Calculations on Ti5Ru4Pd [P4/mmm] with PET-OMat-S (machine-learned potential) yield a mean atomic volume of 14.9 Å³/atom.

With HSE, we obtain for rhombohedral CuLuO2 [R-3m, No. 166] a mean atomic volume of 14.7 Å³/atom.

Calculations on BiInO3 [R3c] with HSE yield a mean atomic volume of 14.6 Å³/atom. As measured, BiInO3 (Pna21) has a volume of 13.99 Å³/atom (diffraction).

Calculations on Cu2HgGeS4 [Fmm2] with HSE yield a mean atomic volume of 20.2 Å³/atom. Experimentally, Cu2HgGeS4 (I-42m) has a volume of 19.84 Å³/atom (diffraction).

Calculations on rhombohedral SnIn5Ag3Au3Pd3 [R3, No. 146] with HISS yield a mean atomic volume of 20.0 Å³/atom.

Calculations on trigonal Ga2Hf6N [P-3m1, No. 164] with r2SCAN+D3(BJ) yield a mean atomic volume of 17.9 Å³/atom.

Calculations on Heusler Ru2MnSb with GGA-PBEsol yield a mean atomic volume of 14.6 Å³/atom.

Calculations on tetragonal Ga2CuPSe2 [I-4m2, No. 119] with r2SCAN+D3(BJ)-ATM yield a mean atomic volume of 21.0 Å³/atom.

Calculations on Ni2Ge3O8 [C2/m] with HSE yield a mean atomic volume of 10.2 Å³/atom.

Calculations on SrMg2Rh [Cmcm] with GGA-PBEsol yield a mean atomic volume of 23.7 Å³/atom.

With OFR2, we obtain for cubic BiSnBa2O6 [Fm-3m, No. 225] a mean atomic volume of 15.3 Å³/atom.

With r²SCAN, we obtain for SrCaSi [F-43m] a mean atomic volume of 33.9 Å³/atom. In experiments on SrCaSi (Pnma), the volume is 30.63 Å³/atom (diffraction).